First-principles data

Crystal; Symmetry; System; Theory; Remark; Result; observed
orthorhombic AgSc; Cmcm; -; HSE06; -; heat of formation -0.23 eV per atom; AgSc (Pm-3m): formation enthalpy -52.5 kJ/mol
Mg3Hf3NiPd5; Cmm2; -; r2SCAN; -; d_max from Mg to its first coordination shell 3.322 Å; -
rhombohedral ordered BaS0.25Se0.75; R-3m; lattice fixed to that of Pb4SSe3; MS-B86bl; -; calculated E_gap 1.77 eV; -
β-LiAl; Fd-3m; +2.25% biaxial strain in the (110) plane, other dimensions held; r2SCAN; -; room-temperature resistivity 39.0 micro-ohm cm; unstrained LiAl (Fd-3m): resistivity 21 μΩ cm (295 K)
monoclinic SnHfS4; C2/m; -; BEEF-vdW; -; calculated E_gap 0.39 eV; -
MgAg2SiSe4; I-42m; +3% uniaxial strain along [001]; r2SCAN+SOC; -; cell volume per atom 25.3 Å³/atom; -
trigonal Al5InAs3P3; P3m1; -; r2SCAN+D3(BJ); doubtful: it includes the strain energy of another functional's geometry; heat of formation -0.60 eV per atom; -
Y4GaPS2; P2/m; -; r2SCAN; -; heat of formation -1.81 eV per atom; -
monoclinic Ga6CdZn2Hf3; C2/m; -; N12; -; calculated E_gap 0.00 eV; -
cubic TiSiO4; F-43m; +3% biaxial (001) strain at constant perpendicular cell length; PBEsol; -; "E_strain 25.60 meV atom⁻¹; average in-plane normal stress (+ tensile, − compressive) 6.527 GPa"; -
As4Se5; P21/m; -; LDA; -; cell volume per atom 25.1 Å³/atom; -
trigonal PbSrLi2Sb2; P-3m1; -; PBEsol+D3(BJ); -; "photon energy at which the absorption coefficient reaches 10 μm⁻¹ 0.858 eV; R at 589 nm 59.12 %; index of refraction n for 589 nm light 4.215; k (589 nm) 3.747; index of refraction n for 193 nm light 0.938; k (193 nm) 1.998"; -